Simulation summary

Q: What does WC give for the point defect N_O in lithium oxide (Li2O) (P42/mnm) (1-in-8 replacement) (remark: doubtful: it includes the strain energy of another functional's geometry)?
A: The substitution energy is 5.30 eV.

Q: What does r2SCAN+rVV10 give for the (11-20) InGa4P4As surface (R3m) (t_film = 7.9 Å)?
A: The electron affinity is 4.04 eV.

Task: estimate the r2SCAN+D3(BJ) result for the (001) face of Mg8Ga intermetallic (I4/mmm) (t_film = 8.8 Å).
Answer: surface energy 0.94 J/m2

Task: estimate the r²SCAN result for the (11-20) face of Ti3Cu4Al2 intermetallic (P-3m1) (t_film = 8.5 Å).
Answer: net moment 0.29 μB/atom

Q: What does HISS give for Rh2ZnIn5 (P42/m)?
A: The density of states within about 0.4 eV of the Fermi level is 0.266 states/eV per atom.

Q: What does r2SCAN+rVV10 give for a neutral Ru-on-Co antisite in RuCoGaSi (F-43m) (32-atom cell, from the pure elements)?
A: The defect formation energy is -0.96 eV.

Task: estimate the GGA-PBEsol result for the (100) surface of Ti3Ru4Al (I4/mmm) (4.3 Å film).
Answer: work function 4.60 eV

Task: estimate the DFT-LDA result for the point defect Si_Ga (site 2 of 4) in In4Ga4SeTe7 (Pm) (1-in-8 replacement) (remark: doubtful: it includes the strain energy of another functional's geometry).
Answer: substitution energy 1.50 eV

Q: What does HISS give for the (11-20) face of iridium nickel antimonide (IrNi2Sb6) (P-31m) (t_film = 13.3 Å)?
A: The work function is 4.95 eV.

Task: estimate the HISS result for the point defect Nb_Hf in sodium bismuth hafnium oxide (NaBiHf2O6) (C2/m) (1-in-6 replacement) (remark: doubtful: differences from other cells or methods may come from unequal k-meshes, smearings or other settings).
Answer: largest spin moment on one atom 0.465 μB

Task: estimate the GGA-PBEsol result for the (11-20) face of LaAu2ZnGa2 intermetallic (P-3m1) (t_film = 8.7 Å).
Answer: work function 4.05 eV

Q: What does r²SCAN give for the (010) surface of Hg3ZnS4 (Cm) (6.1 Å film)?
A: The calculated smallest direct gap is 1.457 eV.

Measurements on Cd0.5Zn0.5S0.5Se0.5 (wurtzite, P63mc) find a band gap of 2.43 eV (film, 300 K, optical transmission).
Q: What does DD-RSH-CAM give for the point defect Te_S in CdZnSSe (P-4m2) (1-in-8 replacement)?
A: The calculated widest gap near the Fermi level is 2.234 eV and the calculated gap between filled and empty levels is 2.234 eV.

Q: What does GGA-PBEsol give for ScZrRu2 intermetallic (Fm-3m)?
A: The volume is 16.4 Å³/atom.

Q: What does GGA-PBEsol give for Al substituting for Pt in BaPtZnIn (R3m) (1 in 8)?
A: The substitution energy is 1.31 eV.

Task: estimate the SCAN result for a neutral Ge vacancy (site 4 of 4) in Ge3Si4 (I-4m2) (28-atom cell, Ge-rich) (remark: doubtful: it includes the strain energy of another functional's geometry).
Answer: defect formation energy 3.64 eV

Q: What does r²SCAN give for Cu3Ru3NbIr intermetallic (P3m1)?
A: The density of states within about 0.4 eV of the Fermi level is 0.730 states/eV per atom and the energy of mixing from Cu3Ru3Ir2 and Cu3Ru3Nb2 in the P-3m1 structure is 18.66 meV/atom.

Task: estimate the GGA-PBEsol result for Zr4IrPt7Ag4 intermetallic (Immm) (middle impurity pair) (remark: doubtful).
Answer: interaction energy of the pair (negative for attraction) 0.003 eV

Task: estimate the MACE-MPA-0 (machine-learned potential) result for the point defect Sr_Ba in barium chromium sulfide (Ba3Cr2S6) (R-3c) (1-in-12 replacement) (remark: not the ground state).
Answer: substitution energy 0.17 eV

Q: What does HSE give for the point defect Zn_Au (next to 5 Au and 6 Cu) in Au6Cu5 intermetallic (Immm) (1-in-18 replacement)?
A: The density of states within about 0.4 eV of the Fermi level is 0.227 states/eV per atom.

Q: What does r²SCAN give for the point defect P_Ga⁰ in GaAlPSb (P-4m2) (32-atom supercell, elemental reference states)?
A: The defect formation energy is 2.33 eV.

Q: What does HSE give for the (010) Ga2NP surface (Cm) (t_film = 7.0 Å)?
A: The ionization energy is 5.40 eV.

Q: What does HSE give for the (100) face of yttrium manganese palladium silicide (YMnPdSi2) (I-4m2) (t_film = 8.0 Å)?
A: The work function is 4.25 eV.

Q: What does GGA-PBEsol give for the point defect v_Co⁰ in yttrium rhodium cobalt carbide (Y2RhCoC) (P4/mmm) (30-atom supercell, elemental reference states)?
A: The defect formation energy is 3.19 eV.

Task: estimate the DFT-LDA result for the (010) LaBiO2Se surface (P21/m) (t_film = 8.1 Å).
Answer: electron affinity 2.43 eV

Task: estimate the DFT-LDA result for the (100) surface of Mg5Zn4 (I4/mmm) (13.1 Å film).
Answer: work function 3.69 eV

Q: What does r²SCAN give for the (100) face of tricobalt boride (Co3B) (Pnma) (t_film = 12.7 Å)?
A: The density of states within about 0.2 eV of the Fermi level is 0.763 states/eV per atom, the spin polarisation near the Fermi level is -49.92 % and the largest spin moment on one atom is 1.929 μB.

Task: estimate the r2SCAN+rVV10 result for the (110) face of Fe5CoNi4 intermetallic (P4/mmm) (t_film = 5.2 Å).
Answer: work function 4.70 eV

Q: What does BEEF-vdW give for the point defect Si_Al (site 4 of 4) in Ga4Al4P7As (R3m) (1-in-12 replacement) (remark: doubtful)?
A: The net spin moment of the cell is 0.251 μB and the largest spin moment on one atom is 0.028 μB.

Task: estimate the BLYP result for the point defect Br_S in Ag3SbS2Se2 (C2) (1-in-8 replacement) (remark: doubtful: it includes the strain energy of another functional's geometry).
Answer: substitution energy -0.50 eV

Task: estimate the GGA-PBEsol result for La4AsTe3 (R-3m).
Answer: density of states within about 0.2 eV of the Fermi level 0.532 states/eV per atom, shear modulus (Hill average) 30.16 GPa, Young's modulus (Hill average) 78.16 GPa, elastic constant C11 103.2 GPa, elastic constant C12 33.09 GPa and elastic constant C13 54.75 GPa

Q: What does PET-OMAD-S (machine-learned potential) give for LaY2ScIn4 intermetallic (R-3m)?
A: The energy of formation is -0.50 eV/atom.